DFT results

* La3TiO4Cl5 (Pnma, No. 62), -2% biaxial strain in the (100) plane: r²SCAN atomic volume 19.1 Å³ per atom
* C13H10N4Te5 (C2), -1.5% biaxial strain in the (010) plane: HSE06+D3 largest C–ligand distance in the first coordination shell 1.414 angstrom
* G-phase MnAl12, at 5 GPa: r²SCAN near-Fermi-level density of states (DOS, window half-width ≈ 0.4 eV) 0.247 states/eV per atom
* Co2Ni2Cu (R3m, No. 160): MACE-MPA-0 (machine-learned potential) E_f 0.04 eV/atom
* TaWO4 (Pmn21, No. 31): GGA-PBEsol near-Fermi-level density of states (DOS, window half-width ≈ 0.4 eV) 0.377 states/eV per atom
* Fe2WCSn (P4/mmm, No. 123): PET-OMat-S (machine-learned potential) (remark: without LO-TO splitting) top zone-centre optical mode 676 cm-1
* laitakarite (Bi4Se3), -2.4% uniaxial strain along [0001]: PET-OMat-S+D3(BJ) (machine-learned potential) strain energy Es 1.220 meV per atom, axial stress under uniaxial loading (tensile positive) -0.509 GPa
* IrBiS (P213, No. 198), -1.2% uniaxial strain along [001]: PET-OMat-S (machine-learned potential) strain energy Es 1.879 meV per atom, axial stress under uniaxial loading (tensile positive) -2.540 GPa
* VNi7 (Fm-3m): GGA-PBEsol magnetic moment 0.16 μB per atom
* MoPO5 (C2/c, No. 15), at 2 GPa: N12 magnetic moment 0.14 μB per atom
* Fe3As (P63/mmc), spins parallel: SOGGA atomic volume 11.4 Å³ per atom
* VPd3 (Pm-3m), +1% biaxial strain in the (001) plane: AM05 (remark: doubtful) mean Fermi velocity ⟨vF⟩ 2.087 10⁵ m/s
* Sn2Pb3Se3Te2 (R-3m, No. 166): PET-MAD-S 1.6 (machine-learned potential) min. optical phonon freq. at Γ (imag. as negative) -34.68 cm-1
* ordered Mg0.5Cd0.25Zn0.25S (P3m1, No. 156), P3m1 order with 20% unlike pairs: HSE a-axis lattice constant 4.000 angstrom, unit cell dimension c 13.08 angstrom, calculated density 3.249 g/cm3, ⟨dNN⟩ 2.426 angstrom
* Hf6TiMnPd4 (I4mm, No. 107): mBEEF (remark: not the ground state; doubtful) calculated VBM–CBM gap 0.00 eV
* Ag2HfSeO6 (R3, No. 146): TPSS E_f -1.20 eV/atom
* AgSbS2 (Pnma, No. 62), +1% biaxial strain in the (010) plane: HSE a-axis lattice constant 6.356 angstrom, length of lattice vector b 3.859 angstrom, unit cell dimension c 15.84 angstrom, calculated density 5.023 g/cm3, ⟨dNN⟩ 2.497 angstrom, smallest first-neighbour distance of silver 2.573 angstrom; vs expt.: unstrained AgSbS2 (miargyrite, C2/c): density 5.36 g/cm³
* C6H12N2S4 (P-1, No. 2): r2SCAN+D3(BJ) (remark: doubtful) effective mass of electrons 0.65 m_0
* Si3GeSn2 (P3m1, No. 156), -3% biaxial strain in the (0001) plane: r²SCAN near-Fermi-level density of states (DOS, window half-width ≈ 0.4 eV) 0.174 states/eV per atom, strain energy Es 23.04 meV per atom, average of the two in-plane principal stresses (tension taken as positive) -5.089 GPa
* AgNa2AsS4 (Pmn21, No. 31): HSE calculated VBM–CBM gap 2.71 eV
* BaMgF4 (Cmcm), +3% uniaxial strain along [010]: HSE atomic volume 14.8 Å³ per atom; vs expt.: unstrained BaMgF4 (Cmc21): volume 14.44 Å³/atom (100 K, diffraction)
* La2NiO4 (I4/mmm, No. 139): BEEF-vdW (remark: not the ground state) near-Fermi-level density of states (DOS, window half-width ≈ 0.2 eV) 0.286 states/eV per atom, spin polarization near EF -59.10 %, largest local magnetic moment (spin contribution) 1.020 μ_B; vs expt.: La2NiO4 (P42/ncm): ordered moment 1.7 μB (for Ni, roughly)
* C10H12N4O5Se (P1, No. 1): HISS (remark: doubtful) reciprocal of the direction-averaged inverse hole effective mass 5.525 m_0
* MgHfPd2 (Fm-3m): HSE atomic volume 17.1 Å³ per atom
* La2InO2 (I4/mmm, No. 139), +1.6% biaxial strain in the (001) plane: rMS-RPBEl calculated VBM–CBM gap 0.00 eV
* Y2SeO6 (I-42m, No. 121), -3% biaxial strain in the (110) plane: TPSSh calculated minimum vertical band gap 4.919 eV
* Au2Cu3 (I4/mmm, No. 139): r²SCAN a-axis lattice constant 3.077 angstrom, unit cell dimension c 14.72 angstrom, calculated density 13.93 g/cm3, ⟨dNN⟩ 2.597 angstrom
* ordered Mo0.5W0.5N2 (P-6m2, No. 187), +3% biaxial strain in the (11-20) plane: GGA-PBEsol (remark: doubtful: two programs disagree under PBEsol) effective mass of electrons 0.48 m_0
* Hf3Zr3PtPd (R3, No. 146): PET-OMat-S (machine-learned potential) GH 30.27 GPa, modulus of elasticity (Hill average) 83.82 GPa, elastic constant C11 159.4 GPa, elastic constant C12 92.98 GPa, elastic constant C13 109.8 GPa, elastic constant C33 144.9 GPa
* V2CrC2 (Cmc21, No. 36): LDA (remark: doubtful: it includes the strain energy of another functional's geometry) E_f -0.41 eV/atom
* CsAuBr2 (P4/nmm, No. 129): WC effective mass of electrons 0.19 m_0
* C10H10Cl4N2Pt (C2/m, No. 12): optB88-vdW calculated minimum vertical band gap 0.714 eV